Computed values

compound; symmetry; system; functional; remark; calculated bandgap energy [eV]; experiment
TiSi2O6; C222; +2% biaxial strain in the (001) plane; PBE0; -; 6.51; -
Zr3BiN; Cmcm; -; revTPSS; -; 0.00; -
WAlN2; P3m1; +1.2% biaxial strain in the (0001) plane; DFT-r2SCAN; -; 0.00; -
TiO2; P4_2/nmc; -; GW (G₀W₀@PBE); -; 3.84; TiO2 (phase not stated): band gap 3.0 eV (298 K)
Sb2S3; R-3m; +0.75% biaxial strain in the (0001) plane; PW91; -; 0.18; unstrained Sb2S3 (orthorhombic stibnite, Pnma): band gap 1.7 eV (single crystal, optical absorption)
Sn3SiGe4; P3m1; -1.2% biaxial strain in the (11-20) plane; DFT-PBEsol; -; 0.00; -
antiperovskite Sr3NBi; -; -; PBEsol+D3(BJ); doubtful: the gap is so narrow that the bands may be crossed or inverted; 0.08; band gap 0.89 eV (powder, diffuse reflectance)
HfZrCrN3; Imm2; at 8 GPa; DFT-PBEsol; doubtful; 0.00; -
SnSb; P6/mmm; at 1.5 GPa; DFT-r2SCAN; -; 0.00; SnSb (alloy, R-3m) at ambient pressure: band gap 0 eV (metallic, no gap)
ZnSiN2; P2_1/c; at 5 GPa; DFT-r2SCAN; -; 3.82; -
Ti3PtSi4; Pm; -3% uniaxial strain along [001]; DFT-r2SCAN; -; 0.00; -
Ba3MgNb2O9; P-3m1; -2.4% uniaxial strain along [0001]; PBE0@PBE; -; 5.27; -
rutile FeF2; -; -; PBE+U; not the ground state; 2.36; -
Ba2TiSnO6; P4/mmm; +0.5% biaxial strain in the (001) plane; DFT (LDA); -; 1.33; -
Ni2GeSi; Pmn2_1; -3.6% uniaxial strain along [100]; RPBE; -; 0.00; -
MgZn3O4; Amm2; -1.6% uniaxial strain along [010]; DFT-PBEsol; -; 1.11; Mg0.25Zn0.75O (alloy, wurtzite, P63mc): band gap 3.8 eV (film, 300 K, optical absorption)